Computed values

Calculations on columbite O₂Ti (-0.75% biaxial strain in the (100) plane) with PBE yield a mean atomic volume of 10.4 Å³/atom. Experimentally, unstrained O2Ti (P42/mnm) has a volume of 10.41 Å³/atom (diffraction).

With PBEsol, we obtain for C₄HfZr₃ [Pm3̄m] (+2% uniaxial strain along [111]) a mean atomic volume of 12.7 Å³/atom.

With PET-MAD-S 1.6 (machine-learned potential), we obtain for Hf₂Mo₃N₆W [P3m1] (at 4 GPa) a mean atomic volume of 10.5 Å³/atom.

With PET-OMAD-S (machine-learned potential), we obtain for Cd₂STe₃Zn₂ [Pm] a mean atomic volume of 28.6 Å³/atom.

Calculations on BaO₆SrTi₂ [Pm] with PBE yield a mean atomic volume of 12.8 Å³/atom.

With PBEsol, we obtain for O₆TeW [P4/mmm] a mean atomic volume of 13.7 Å³/atom.

Calculations on PbSe₂Sn [P4/mmm] with PBE yield a mean atomic volume of 28.8 Å³/atom.

Calculations on GeTi [P6₃/mmc] with PBEsol yield a mean atomic volume of 17.7 Å³/atom.

With PBEsol, we obtain for I₆NaPb₂Tl [P4/mmm] a mean atomic volume of 47.8 Å³/atom.

With r2SCAN, we obtain for As₃PS₁₂Zr₂ [Pm] a mean atomic volume of 27.0 Å³/atom.

Calculations on MoP [P6̄m2] with revPBE yield a mean atomic volume of 14.7 Å³/atom. Measurements on MoP (P-6m2) find a volume of 14.35 Å³/atom (diffraction).

With PBE, we obtain for Cd₂EuNa [P4/mmm] a mean atomic volume of 28.6 Å³/atom.